{"formula": "anticotunnite Li2O", "case": "-1.5% biaxial strain in the (100) plane", "xc": "MN15", "calculated electronic band gap [eV]": 9.69, "expt.": "unstrained Li2O (Fm-3m): band gap 8.0 eV"}
{"formula": "C14H8Se2", "sg": "P21/c", "case": "+2% biaxial strain in the (100) plane, other dimensions held", "xc": "evGW@r2SCAN", "calculated electronic band gap [eV]": 4.70}
{"formula": "hexagonal HfZnGa", "sg": "P63/mmc", "case": "on the lattice of TiZnGa", "xc": "r2SCAN+D3(BJ)", "calculated electronic band gap [eV]": 0.00}
{"formula": "Ga2B4N3As3", "sg": "Amm2", "xc": "rVV10", "calculated electronic band gap [eV]": 0.42}
{"formula": "tetragonal Al4MnCu", "sg": "P4/mmm", "xc": "LDA", "calculated electronic band gap [eV]": 0.00}
{"formula": "tetragonal Ba2Cu2AsSbF2", "sg": "P4mm", "case": "+1.2% biaxial strain in the (001) plane", "xc": "HSE06", "calculated electronic band gap [eV]": 0.00}
{"formula": "monoclinic IrRhSi2", "sg": "P21/m", "xc": "HSE06", "calculated electronic band gap [eV]": 0.00}
{"formula": "tetragonal BaCoGa6", "sg": "P4/mmm", "case": "at 15 GPa", "xc": "PBEsol+DMFT", "calculated electronic band gap [eV]": 0.00}
{"formula": "monoclinic CoPdSi2", "sg": "P21", "xc": "PBEsol", "calculated electronic band gap [eV]": 0.00}
{"formula": "monoclinic Sc2Mn2Ga2C", "sg": "C2/m", "case": "at 10 GPa", "xc": "PBEsol", "calculated electronic band gap [eV]": 0.00}
{"formula": "hexagonal Ni3AuSn2", "sg": "P6/mmm", "xc": "HSE06", "calculated electronic band gap [eV]": 0.00}
{"formula": "EuAgGa3", "sg": "I4mm", "xc": "r2SCAN", "remark": "not the ground state", "calculated electronic band gap [eV]": 0.00}
{"formula": "Co3Ga2SnGe", "sg": "C2/c", "case": "spins ferromagnetic", "xc": "r2SCAN+rVV10", "calculated electronic band gap [eV]": 0.00}
{"formula": "tetragonal CaTiPb2O6", "sg": "P4mm", "xc": "HSEsol", "calculated electronic band gap [eV]": 1.62}
{"formula": "C8H4N2Se2", "sg": "P21/c", "xc": "rVV10", "calculated electronic band gap [eV]": 2.60}
{"formula": "monoclinic Gd4GeAsSe2", "sg": "P2/m", "xc": "PBEsol", "calculated electronic band gap [eV]": 0.00}